DFT results

- B2 cobalt monoaluminide: LDA (remark: without LO-TO splitting) highest phonon wavenumber at q = 0 (without LO–TO splitting) 347 cm^-1
- V2O3F (space group C2/m, no. 12): PBE+U unit-cell edge length a 8.999 Å, b 6.525 Å, unit cell dimension c 8.991 Å, conventional unit-cell parameter β 92.20 degrees
- cubic calcium titanium trioxide: PET-OMat-S (machine-learned potential) volume per atom 11.8 Å³ per atom [observed: CaTiO3 (Pnma): volume = 11.18 Å³/atom (diffraction)]
- Ruddlesden–Popper Li2SrNb2O7 (space group I4/mmm, no. 139), ε_biax = +2% in the (001) plane: GGA-PBEsol volume per atom 11.8 Å³ per atom [observed: unstrained Li2SrNb2O7 (I4/mmm): volume = 11.76 Å³/atom (diffraction)]
- hafnium(IV) silicate (space group F-43m, no. 216), ε_biax = -2.4% in the (001) plane: GGA-PBE ρ_calc 3.249 g/cm³, mean nearest-neighbour (NN) spacing 1.678 Å, shortest Hf–X distance (X in the first shell) 1.930 Å, maximum first-shell bond length around hafnium 1.930 Å, perpendicular strain ε⊥ along the (001) normal 3.623 % [observed: unstrained HfSiO4 (hafnon, zircon type, I41/amd): density = 6.976 g/cm³ (from X-ray cell)]
- ordered SnSe1.5Te0.5, free-standing 2D crystal, keeping the Pt2Se3Te lattice: vdW-DF2 (remark: doubtful) vacuum work function 5.31 eV
- Zn4GeSiO8 (space group I-4, no. 82): MACE-MPA-0 (machine-learned potential) bulk modulus 123 GPa
- plumbous oxide, free-standing 2D crystal, +3% in-plane biaxial strain: GGA-PBE conduction band minimum below the vacuum level 2.21 eV